Calculated properties

SnSi3C4 (space group Pmm2, orthorhombic) / PET-MAD-S 1.6 (machine-learned potential) / elastic Debye temperature θ_D 844.8 K
NiPdGe (space group P3m1, trigonal) / GGA-PBE / atomic volume 14.2 Å3/atom
SnSi2CGe2 (space group P3m1, trigonal), -1% axial strain in the [0001] direction / r²SCAN / lattice parameter a 3.799 Å / length of lattice vector c 18.67 Å / volumetric mass density 4.728 g/cm³ / mean nearest-neighbour (NN) spacing 2.211 Å / shortest C nearest-neighbour distance 1.889 Å / longest C–neighbour distance in the first coordination sphere 1.895 Å
Sn3SiC2 (space group P3m1), at 3 GPa / GGA-PBE / density of states N(E) averaged over approximately E_F ± 0.2 eV 0.334 states/eV per atom
ZnTeO4 (space group Pnma) / MACE-MPA-0 (machine-learned potential) / formation energy from the elements -1.14 eV/atom
LiGaVS4 (space group Imma), +1% biaxial strain in the (100) plane / SevenNet-l3i5 (machine-learned potential) / strain-induced change in total energy 1.220 meV/atom / average in-plane stress (tensile positive) 1.040 GPa
GaSc3N4 (space group C2/m, monoclinic), in the unit cell of Sc3InN4 / GGA-PBE / theoretical lowest direct bandgap 1.275 eV
Zn3CdSe2Te2 (space group Pm, monoclinic), pressurized to 0.5 GPa / r2SCAN+D4 (remark: doubtful) / harmonic mean of the directional hole effective masses 0.478 m_e
NiTiSi2 (space group P4/mmm, tetragonal) / GGA-PBE / atomic volume 12.8 Å3/atom
FeCoBaAs2 (space group I-4m2, tetragonal), -2% (001) biaxial strain / GGA-PBE / atomic volume 19.5 Å3/atom
Al5AgSe8 (space group F-43m, cubic) / PBE+D3 (remark: doubtful: it includes the strain energy of another functional's geometry) / formation energy from the elements -0.76 eV/atom
HfPI (space group P3m1, trigonal) / r2SCAN+rVV10 / formation energy from the elements -1.03 eV/atom
ZrTe2 (space group P-3m1) / PBE+D3(BJ) / lattice parameter a 3.875 Å / length of lattice vector c 6.535 Å / volumetric mass density 6.768 g/cm³ / mean nearest-neighbour (NN) spacing 2.887 Å / shortest Te nearest-neighbour distance 2.887 Å / longest Te–neighbour distance in the first coordination sphere 2.887 Å; vs expt.: a = 3.95 Å (CdI2 type), density = 6.38 g/cm³
HgTe (space group F-43m, cubic) / GGA-PBE (remark: doubtful) / Hill shear modulus 12.39 GPa / Hill-averaged Young's modulus 33.20 GPa / second-order elastic constant C11 43.68 GPa / second-order elastic constant C12 29.85 GPa / second-order elastic constant C44 18.31 GPa / Voigt-Reuss-Hill Poisson ratio ν_VRH 0.339; vs expt.: shear modulus = 14.7 GPa, Young's modulus = 39.4 GPa (290 K, Hill average from single-crystal stiffnesses), C11 = 53.6 GPa (cubic), C12 = 36.76 GPa (single crystal, 290 K, ultrasonic), C44 = 20.4 GPa (single crystal, 290 K), Poisson's ratio = 0.344 (isotropic average of measured elastic constants)
Zn2CuMgO4 (space group P3m1, trigonal) / SevenNet-l3i5 (machine-learned potential) / second-order elastic constant C44 27.48 GPa / Voigt-Reuss-Hill Poisson ratio ν_VRH 0.389 / longitudinal sound speed in the polycrystalline material 5.604 km s⁻¹ / transverse acoustic velocity v_T in polycrystalline form 2.393 km s⁻¹ / elastic Debye temperature θ_D 349.9 K
MgMnTe2 (space group P-4m2), +2.4% uniaxial strain along [001] / GGA-PBE / average transverse strain -0.956 %
rock-salt NaBr, pressurized to 3 GPa / GLLB-SC / average electron effective mass 0.35 m_e
AlB2N3 (space group Cmc2_1, orthorhombic), pressurized to 8 GPa / optB88-vdW / atomic volume 7.1 Å3/atom
LiOH (space group P4/nmm, tetragonal), -2.4% [110] uniaxial strain, lateral dimensions fixed / r2SCAN+D3(BJ) / lowest q = 0 optical phonon frequency ν_opt (minus sign if imaginary) 282.6 1/cm / average high-frequency dielectric constant 2.263 / direction-averaged n(0) 1.504; vs expt.: unstrained LiOH (P4/nmm): refractive index = 1.464 (at 589 nm)
Ga5AlAs6 (space group R3), +2.4% biaxial strain in the (0001) plane / r²SCAN / atomic volume 23.7 Å3/atom
Ti2LaKO6 (space group P4/mmm, tetragonal), -1.5% axial strain in the [100] direction / PET-OMat-S (machine-learned potential) / strain-induced change in total energy 2.234 meV/atom / stress along the uniaxial loading direction (positive for tension) -3.958 GPa
PtCr2P (space group C2, monoclinic) / GGA-PBE / formation energy from the elements -0.31 eV/atom
rock-salt HfN, -1.2% (001) biaxial strain / GGA-PBEsol (remark: without LO-TO splitting) / top zone-centre optical mode 547 1/cm
Cu2PbPAs (space group P4mm), at 4 GPa / GGA-PBE / lattice parameter a 3.701 Å / length of lattice vector c 7.331 Å / volumetric mass density 7.279 g/cm³ / mean nearest-neighbour (NN) spacing 2.497 Å / shortest P nearest-neighbour distance 2.383 Å / longest P–neighbour distance in the first coordination sphere 2.383 Å
Na6Cl5Br (space group Cmmm, orthorhombic), (010)-plane biaxial strain: -1.5%, cell clamped out of plane / GGA-PBE / mean nearest-neighbour (NN) spacing 2.817 Å / shortest Na nearest-neighbour distance 2.788 Å / longest Na–neighbour distance in the first coordination sphere 2.958 Å
Ta2CdO6 (space group P4_2/mnm, tetragonal) / GGA-PBEsol / volumetric mass density 8.495 g/cm³ / mean nearest-neighbour (NN) spacing 2.013 Å / lattice parameter a 4.864 Å / length of lattice vector c 9.423 Å / ⟨d_NN⟩ (Cd site, 6-fold coordination) 2.279 Å
CuAg (space group P3m1, trigonal), -2.25% (11-20) biaxial strain / r²SCAN / ε_⊥ (normal to the (11-20) plane) 2.876 %
NiCoGeSi (space group P2_1, monoclinic) / DFT-LDA (remark: doubtful: it includes the strain energy of another functional's geometry) / formation energy from the elements -0.32 eV/atom
wurtzite MgTe / GGA-PBE / lattice parameter a 4.609 Å / length of lattice vector c 7.500 Å / volumetric mass density 3.657 g/cm³ / mean nearest-neighbour (NN) spacing 2.817 Å / shortest Te nearest-neighbour distance 2.817 Å / longest Te–neighbour distance in the first coordination sphere 2.823 Å; vs expt.: a = 4.54, c = 7.395 Å, density = 3.86 g/cm³ (wurtzite, calculated density)
cubic perovskite HgCsF3, +1.2% (001) biaxial strain / GGA-PBEsol (remark: without LO-TO splitting) / top zone-centre optical mode 378 1/cm
Ge4Si3C (space group P3m1) / PET-MAD-S 1.6 (machine-learned potential) / atomic volume 18.8 Å3/atom
ThB2C (space group R-3m, rhombohedral) / GGA-PBEsol / bulk modulus K 192 GPa